Calculated properties

alpha-lanthanum(20-21) surface by r2SCAN+rVV10 => work function 3.1 eV [experiment: La (α, hexagonal, P63/mmc): work function = 3.5 eV]
Y5Te3(021) surface in No. 62 by r2SCAN => work function 3.1 eV
SmGeO(10-14) surface in No. 166 by r2SCAN => work function 3.7 eV
V5Si(100) surface in No. 65 by r2SCAN => work function 4.8 eV
TaBaO3(111) surface in No. 221 by r2SCAN => work function 2.4 eV
GaZn3Zr2(02-21) surface in No. 166 by r2SCAN => work function 4.0 eV
BiSc2Se(10-11) surface in No. 194 by r2SCAN+rVV10 => work function 4.1 eV
ZrSi2 (zirconium disilicide) in No. 63, (151)-oriented surface by r2SCAN => work function 4.2 eV [experiment: ZrSi2 (Cmcm): work function = 3.95 eV]
In3CuZr5(10-10) surface in No. 189 by r2SCAN => work function 4.4 eV
RhSi (rhodium silicide) in No. 62, (010)-oriented surface by r2SCAN => work function 4.8 eV
SnSe2 (tin diselenide) in No. 140, (213)-oriented surface by r2SCAN+rVV10 => work function 4.9 eV [experiment: SnSe2 (1T (CdI2-type), P-3m1): work function = 5.35 eV (film, (001) face, UPS)]
Ga3ZnZr3(10-1) surface in No. 12 by r2SCAN => work function 3.8 eV
Fe5Al4 in I4/mmm, (411) surface by r2SCAN => work function 4.5 eV
Hf2N (dihafnium nitride) in No. 136, (211)-oriented surface by r2SCAN+rVV10 => work function 3.5 eV
Pt3Pd2Sr(10-10) surface in No. 191 by r2SCAN => work function 3.2 eV
Ta2ScC3(010) surface in No. 71 by r2SCAN => work function 3.5 eV
ScCo2GeC in Cmcm, (010) surface, no spin by r2SCAN => work function 4.7 eV
Sn5PbCo3(010) surface in No. 12 by r2SCAN => work function 4.3 eV
CaMo6S8 in R-3, (10-11) surface by r2SCAN => work function 4.6 eV
InTlLa2(110) surface in No. 123 by r2SCAN => work function 3.0 eV
Ga3Co2Mn(110) surface in No. 123, no spin by r2SCAN => work function 4.7 eV
Zr5Sn3S in P63/mcm, (10-10) surface by r2SCAN => work function 4.4 eV
Nb3B2 in P4/mbm, (110) surface by r2SCAN => work function 3.6 eV [experiment: Nb3B2 (P4/mbm): work function = 3.35 eV (extrapolated to 0 K from linear high-temperature dependence)]
ZnCuMg(031) surface in No. 74 by r2SCAN => work function 3.8 eV
Mo4Ta3Ti2(11-20) surface in No. 164 by r2SCAN => work function 4.7 eV
NbTi5C3(001) surface in No. 12 by r2SCAN => work function 4.4 eV
Fe3MnZr2(10-12) surface in No. 194 by r2SCAN => work function 3.5 eV
NiAs-type scandium monotelluride(10-10) surface by r2SCAN => work function 3.7 eV
MgIr2 in P63/mmc, (10-12) surface by r2SCAN => work function 4.5 eV
Pt5Sr(11-21) surface in No. 191 by r2SCAN => work function 4.6 eV
GaZn2Ti(221) surface in No. 123 by r2SCAN => work function 4.3 eV
Zn2PtHf(150) surface in No. 63 by r2SCAN => work function 4.0 eV